DFT results

* B3Cr5 [I4/mcm, #140]: BLYP atomic volume 9 Å3/atom [observed: volume = 9.91 Å³/atom (diffraction)]
* spinel CdS4Tm2: MS2 heat of formation -1.8 eV/atom
* C14 Fe2Ta: B3LYP spin magnetic moment of Ta 0.42 μ_B, spin magnetic moment of Fe 2.88 μ_B
* perovskite potassium magnesium fluoride: HSE06+D3 (remark: of the electrons alone, at long wavelengths) real part of the refractive index 1.41, birefringence magnitude 0.000 [observed: refractive index = 1.404 (at 632.8 nm)]
* CoFe2O4 [Imma]: B3LYP atomic volume 11 Å3/atom
* WOF4 (tungsten oxytetrafluoride) [P-1, #2]: SCAN lattice parameter a 5.060 angstrom, lattice constant b 8.598 angstrom, lattice parameter c 8.636 angstrom, α 112.41 degrees, angle between the a and c axes 93.87 degrees, interaxial angle gamma 93.75 degrees
* orthorhombic tin selenide [Pnma, #62]: r²SCAN0 rigidity modulus μ of the isotropic aggregate 17.2 GPa, isotropic modulus of elasticity E 41.4 GPa, effective isotropic Poisson ratio 0.206, c11 37.5 GPa, c12 9.3 GPa, c13 9.0 GPa [observed: shear modulus = 16 GPa (α), Young's modulus = 39 GPa (α), Poisson's ratio = 0.22 (α)]
* K2B4O7 (potassium tetraborate) [P-1, #2]: BEEF-vdW, with its ensemble's spread heat of formation -2.4 eV/atom [observed: K2B4O7 (phase not stated): formation enthalpy = -796.9 kcal/mol (polycrystal, 298 K, solution calorimetry)]
* Yb2Ti2O7 [Fd-3m]: r²SCAN0 rigidity modulus μ of the isotropic aggregate 122 GPa, isotropic modulus of elasticity E 310 GPa, effective isotropic Poisson ratio 0.269, c11 404 GPa, c12 134 GPa, c13 134 GPa
* paraelectric antimony sulfoiodide: r²SCANh lattice parameter a 8.871 angstrom, lattice constant b 4.102 angstrom, lattice parameter c 10.489 angstrom [observed: a = 8.533, b = 4.104, c = 10.142 Å (powder, 300 K, synchrotron XRD, on the paper's own axes)]
* Na2W2O7 (sodium ditungstate) [Cmce, #64]: r²SCAN0 lattice parameter a 7.174 angstrom, lattice constant b 11.821 angstrom, lattice parameter c 14.684 angstrom [observed: a = 7.216, b = 11.899, c = 14.716 Å (diffraction, on the paper's own axes)]
* NaH3Se2O6 (sodium trihydrogen selenite) [P21/c, #14]: r²SCAN+rVV10 energy of cohesion 3.67 eV/atom
* modified-fluorite ruthenium dioxide: GGA-PBEsol rigidity modulus μ of the isotropic aggregate 161 GPa, isotropic modulus of elasticity E 412 GPa, effective isotropic Poisson ratio 0.281, c11 504 GPa, c12 219 GPa, c13 219 GPa
* Ba4Ge3S9Cl2 [P63], on the r2SCAN+rVV10 structure: r²SCANh computed direct gap Eg^dir 3.78 eV [observed: band gap = 2.91 eV (hexagonal)]
* Cs2Hg3I8 [Cm, #8], geometry optimized at the r²SCAN+rVV10 level: r²SCAN0 computed Eg 3.5 eV
* CoP [Pnma]: HSEsol rigidity modulus μ of the isotropic aggregate 134 GPa, isotropic modulus of elasticity E 335 GPa, effective isotropic Poisson ratio 0.252, c11 438 GPa, c12 136 GPa, c13 107 GPa
* pyrite iron disulfide [Pa-3, #205]: HSE06+D3 spin magnetic moment of Fe 0.00 μ_B
* α-bismuth triborate [C2, #5]: revPBE (remark: it relaxed far from the starting structure) c33 117 GPa, c44 6.7 GPa, c66 61.7 GPa
* demicheleite-(Br) (bismuth sulfobromide) [Pnma, #62], geometry optimized at the r²SCAN+rVV10 level: G0W0@r²SCAN computed Eg 2.9 eV [observed: optical gap = 1.96 eV (optical absorption)]
* Fe2LuO4 [R-3m, #166]: HSEsol computed direct gap Eg^dir 1.46 eV [observed: optical gap = 0.5 eV (roughly, the onset of charge transfer from Fe²⁺ to Fe³⁺, at an unstated temperature, from optical transmittance, on a single crystal)]
* hexagonal P4O10 [R3c]: GGA-PBE atomic volume 19 Å3/atom [observed: volume = 14.59 Å³/atom (diffraction)]
* EuOs4Sb12 [Im-3, #204]: B3LYP Debye temp. 282 K [observed: Debye temperature = 304 K (filled skutterudite, single crystal, calorimetric, fitted together with an Einstein mode)]
* rocksalt silver chloride [Fm-3m, #225]: HSE heat of formation -0.6 eV/atom [observed: formation enthalpy = -127 kJ/mol (cubic, 298 K)]
* β′-AlNi2Ti: GGA-PBEsol lattice parameter a 5.828 angstrom [observed: a = 5.85 Å (L2_1 (Heusler))]